DFT results

the magnesium lanthanum titanium oxide MgLa2TiO6 (R-3, rhombohedral) was studied in r²SCAN (remark: without LO-TO splitting), where its highest zone-center phonon frequency equals 729 cm-1. In the lab, MgLa2TiO6 (P21/c) shows a highest zone-centre phonon of 722.2 cm⁻¹ (powder, Raman). Within PET-MAD-S 1.6 (machine-learned potential), the Nb-Mo compound NbMo5 (P4/mmm, tetragonal) (remark: without LO-TO splitting) is found to have a highest zone-center phonon frequency of 230 cm-1. Within r²SCAN, GeSi5C5Sn (P3m1) (at 5 GPa) (remark: without LO-TO splitting) is found to have a highest zone-center phonon frequency of 907 cm-1. Within r2SCAN+D3(BJ), ScHAt2 (P63/mmc, hexagonal) (remark: without LO-TO splitting) is found to have a highest zone-center phonon frequency of 879 cm-1. Within GGA-PBEsol, Ru2LaSiAs (I4mm, tetragonal) (+1% biaxial strain parallel to (001), zero out-of-plane strain) (remark: without LO-TO splitting) is found to have a highest zone-center phonon frequency of 366 cm-1. Sr6AlFeO2 (Fm-3m) (-1.5% uniaxial strain along [111], other dimensions held) was studied in MACE-MPA-0 (machine-learned potential) (remark: without LO-TO splitting), where its highest zone-center phonon frequency equals 259 cm-1. RhAg2Zn4 (I4/mmm) was studied in PET-OMat-S (machine-learned potential) (remark: without LO-TO splitting), where its highest zone-center phonon frequency equals 218 cm-1. FeSr2O2F2 (I4/mmm, tetragonal) (uniaxial [110] strain of -1.2%) was studied in PET-OMat-S (machine-learned potential) (remark: without LO-TO splitting), where its highest zone-center phonon frequency equals 501 cm-1. cubic antiperovskite Ca3GeO (Pm-3m, cubic) (P = 4 GPa) was studied in SOGGA11 (remark: without LO-TO splitting), where its highest zone-center phonon frequency equals 344 cm-1. Within PET-OMat-S+D3(BJ) (machine-learned potential), Sc3CuP2Te2 (P-4m2, tetragonal) (remark: doubtful: it relaxed to a cell whose proportions differ from the given one's by over 8%; without LO-TO splitting) is found to have a highest zone-center phonon frequency of 394 cm-1. Within r²SCAN, the gallium niobium oxide GaNbO4 (I-4m2, tetragonal) (remark: without LO-TO splitting) is found to have a highest zone-center phonon frequency of 679 cm-1. zinc-blende SiGe (F-43m, cubic) was studied in Tersoff (force field) (remark: without LO-TO splitting), where its highest zone-center phonon frequency equals 447 cm-1. Experimentally, Si0.5Ge0.5 (diamond-type random alloy, Fd-3m) has a highest zone-centre phonon of 490 cm⁻¹ (film, 300 K, Raman scattering).